DFT results

We ran HSE06+D3(BJ) on FeAs2O (Pmc21) and found that its magnetic moment is 0.0 μB per atom.

When YSI (Pmmn, #59) is calculated with HSE06+D3, the lowest optical phonon at the zone centre (negative if imaginary) is 36.72 cm⁻¹.

We ran SCAN+rVV10 on La3AlO (P4/mmm) and found that its formation energy is -1.4 eV per atom.

We ran hybrid DFT (HSE06) on FeRu3 (C2/m, #12) (remark: not the ground state) and found that its magnetic moment is 0.6 μB per atom.

We ran DFT-PBEsol on Cd2MgSe2Te (Immm, #71) (remark: without LO-TO splitting) and found that its highest zone-center phonon is 218 cm⁻¹.

When YbCo2 (Fd-3m, #227) ((001) in-plane biaxial strain of +3%) is calculated with SOGGA, the volume is 14 Å³ per atom. Experiment gives unstrained YbCo2 (Fd-3m) a volume of 15.04 Å³/atom (diffraction).

When ZrRhPdAl (F-43m, #216) is calculated with PET-MAD-S 1.6 (machine-learned potential), the lowest optical phonon at the zone centre (negative if imaginary) is 94.61 cm⁻¹.

When Zr3S4Te2 (P3m1, #156) (-3% biaxial (0001) strain at constant perpendicular cell length) is calculated with MVS, the calculated band gap is 0.0 eV.